Calculated properties

Al$_{5}$As$_{2}$Sb$_{3}$ (R3m, #160) | PET-OMat-S (machine-learned potential) | volume 27.5 Å^3/atom
AgCo (P3m1, #156), (0001) biaxial strain, ε = -1.5% | EAM (force field) | volume 14.0 Å^3/atom
CdHgS$_{2}$ (R3m, #160) | PET-OMat-S (machine-learned potential) | volume 26.5 Å^3/atom
Ba$_{2}$O$_{6}$TiZr (P4/mmm, #123), (110) biaxial strain, ε = -0.5% | DFT (PBE) | volume 13.9 Å^3/atom
GeSi$_{5}$TiW$_{2}$ (I4mm, #107) | DFT (PBEsol) | volume 13.8 Å^3/atom
InN$_{3}$Sc$_{2}$ (P$\bar{3}$m1, #164) | DFT (PBE) | volume 12.0 Å^3/atom
GeGa2Te4 (I-4m2) | DFT (PBEsol) | volume 26.5 Å^3/atom
cubic gallium antimonide | TPSS | volume 29.4 Å^3/atom
Co$_{2}$Fe (P$\bar{6}$m2, #187), at 12 gigapascals | DFT (PBEsol) (remark: doubtful) | volume 9.7 Å^3/atom
GeSnTe$_{2}$ (R$\bar{3}$m, #166) | PET-OMat-S (machine-learned potential) | volume 29.9 Å^3/atom
CoMo (Pm$\bar{3}$m, #221) | DFT (PBEsol) (remark: not the ground state) | volume 13.0 Å^3/atom
HgMg$_{3}$ (Pm$\bar{3}$m, #221) | PET-OMAD-S (machine-learned potential) | volume 20.7 Å^3/atom; vs measured: HgMg3 (R32): volume = 21.68 Å³/atom (diffraction)
Pt2InAs (Pmn21) | PET-OMat-S (machine-learned potential) | volume 18.5 Å^3/atom
AlB$_{3}$N$_{4}$ (Imm2, #44), at 3 gigapascals | GFN1-xTB (tight binding) | volume 9.9 Å^3/atom
Ni$_{2}$OSe (P4/mmm, #123) | PW91 (remark: doubtful) | volume 13.0 Å^3/atom
thiospinel Co$_{2}$S$_{4}$Zn, uniaxial strain ε = +1% along [001] | DFT (PBEsol) | volume 15.3 Å^3/atom
AlBiO$_{3}$ (R3m, #160), (0001) biaxial strain, ε = -1.5% | DFT (r2SCAN) | volume 10.9 Å^3/atom
cubic BaSnO3 (Pm-3m), +1% uniaxial strain along [111] | vdW-DF2 | volume 16.0 Å^3/atom; vs measured: unstrained BaSnO3 (Pm-3m): volume = 13.87 Å³/atom (diffraction)
AgAs$_{2}$EuPd (P4/nmm, #129) | MACE-MPA-0 (machine-learned potential) | volume 21.1 Å^3/atom
CoMnScV (P4mm, #99) | DFT (LDA) | volume 12.6 Å^3/atom
As$_{2}$LuPZn$_{3}$ (P$\bar{6}$m2, #187) | PET-MAD-S 1.6 (machine-learned potential) | volume 24.8 Å^3/atom
GeN$_{4}$Sn$_{2}$ (P2$_{1}$/m, #11), uniaxial strain ε = -1.5% along [001] | PET-OMat-S (machine-learned potential) | volume 15.6 Å^3/atom
MgO$_{2}$Zn (R$\bar{3}$m, #166) | PBE+U+D3(BJ)-ATM | volume 9.7 Å^3/atom
zinc germanium nitride (Ima2, #46), at 10 gigapascals | DFT (PBEsol) | volume 11.6 Å^3/atom; vs measured: ZnGeN2 (Pna21) at ambient pressure: volume = 11.40 Å³/atom (diffraction)